Relaxed structures from a DFT study of InP (F-43m) with Sn on 3.12% of the P sites (6.1×10²⁰ cm⁻³); periodic array of neutral dopants, at the undoped r2SCAN+rVV10 lattice

They can include metastable forms, forms that only their symmetry keeps from distorting, and reference structures, such as a clean host or a free molecule. Many lattices were held, and may come from another functional.

A doped cell (32 In, 31 P and 1 Sn atoms, net moment 0.1 μB), relaxed in r2SCAN on the undoped crystal's lattice:
64
Lattice="11.7714 0 0 0 11.7714 0 0 0 11.7714" pbc="T T T"
In 0.001 0.001 -0.001
In 2.942 2.942 -0.001
In 8.809 2.951 0.02
In 5.886 5.886 0
In 11.763 5.906 0.02
In 2.951 8.809 0.02
In 8.829 8.829 0
In 5.906 11.763 0.02
P 1.471 1.471 1.471
P 7.357 1.471 1.471
P 4.417 4.417 1.469
P 10.297 4.417 1.473
P 1.471 7.357 1.471
P 7.357 7.357 1.471
P 4.417 10.297 1.473
P 10.297 10.297 1.469
In 2.942 0.001 2.944
In 0.001 2.942 2.944
In 5.906 2.951 2.923
In 2.951 5.906 2.923
In 8.829 5.886 2.943
In 5.886 8.829 2.943
In 11.763 8.809 2.923
In 8.809 11.763 2.923
P 4.454 1.472 4.375
P 10.26 1.471 4.375
P 7.359 4.417 4.412
P 1.472 4.454 4.375
P 4.417 7.359 4.412
P 10.297 7.355 4.412
P 1.471 10.26 4.375
P 7.355 10.297 4.412
In 3.036 3.036 5.792
In 11.678 11.678 5.792
In 5.885 0.001 5.887
In 8.829 2.942 5.887
In 0.001 5.885 5.887
In 5.906 5.906 5.877
In 2.942 8.829 5.887
In 8.809 8.809 5.877
Sn 1.471 1.471 7.357
P 7.357 1.471 7.357
P 4.454 4.454 7.356
P 10.26 4.454 7.358
P 1.471 7.357 7.357
P 7.357 7.357 7.357
P 4.454 10.26 7.358
P 10.26 10.26 7.356
In 8.829 0.001 8.828
In 5.885 2.942 8.828
In 2.942 5.885 8.828
In 8.809 5.906 8.837
In 0.001 8.829 8.828
In 5.906 8.809 8.837
In 11.678 3.036 8.922
In 3.036 11.678 8.922
P 4.454 1.471 10.34
P 10.26 1.472 10.34
P 7.355 4.417 10.303
P 1.471 4.454 10.34
P 4.417 7.355 10.303
P 10.297 7.359 10.303
P 1.472 10.26 10.34
P 7.359 10.297 10.303
